DFT results

DFT (PBEsol) predicts that Ti3Ag4 (space group I4/mmm, #139) has a total magnetic moment per atom of 0.1 μB/atom.
PBEsol+DMFT gives a (10-10) thin film of ordered YPt2In0.5Al0.5 (ca. 8 Å thick, outermost platinum exchanged for nickel) a largest screened d-shell local moment in the paramagnetic phase of 0.166 Bohr magnetons, a highest instantaneous on-site magnetic moment of the d electrons of 0.979 Bohr magnetons and a QP mass enhancement of 1.292.
r2SCAN meta-GGA gives SrMg2H6 (space group P-31m, #162) an electron band mass of 0.51 mₑ.
HSE06 hybrid DFT gives Ir substituting for V in scheelite-type LuVO4 (space group I41/a) (1 in 4) (remark: doubtful: it includes the strain energy of another functional's geometry) a ΔE_sub of 8.4 eV.
r2SCAN meta-GGA predicts that Cu2SiTe3 (space group Cc) has a mean atomic volume of 26 Å³ per atom.
r2SCAN meta-GGA gives substitutional P on the S site in Pd3S (space group Cmcm, #63) (6.25% P-doped) a density of states within about 0.4 eV of the Fermi energy of 0.518 states/eV per atom.
LAK predicts that Pd3AuP8 (space group R-3) has a formation energy per atom of -0.2 eV/atom.
DFT (PBEsol) gives Fe substituting for Mo (next to 4 Mo and 4 W) in WMo3 (space group Fm-3m) (16.7% Fe) (remark: doubtful: the moment doesn't fit the electron count, so bands are partly filled on this k-mesh) a net spin magnetic moment per cell of 1.796 Bohr magnetons and a maximum spin magnetic moment on a single atom of 1.877 Bohr magnetons.
PET-OMAD-S (machine-learned potential) predicts that Ag2SiTe3 (space group P21/c, #14) has a Hill-averaged shear modulus GH of 13.19 GPa, a Young's modulus (Voigt–Reuss–Hill average) of 34.98 GPa, a VRH Poisson's ratio of 0.326, a polycrystalline P-wave velocity of 2.859 km s⁻¹, a polycrystalline transverse sound velocity of 1.452 km s⁻¹ and a Debye temperature from elastic wave velocities of 160.1 K.
vdW-DF2 gives BaNiGe (space group Pnma, #62) a mean atomic volume of 28 Å³ per atom. When it is measured, the volume is 25.03 Å³/atom (293 K, diffraction).
HSEsol predicts that Ge substituting for Si in La2AlSi (space group Pmc21) (1 in 8) has a density of states within about 0.4 eV of the Fermi energy of 0.709 states/eV per atom.
PET-MAD-S 1.6+D3(BJ) (machine-learned potential) gives In2TeS4 (space group C2/m, #12) a formation energy per atom of -0.5 eV/atom.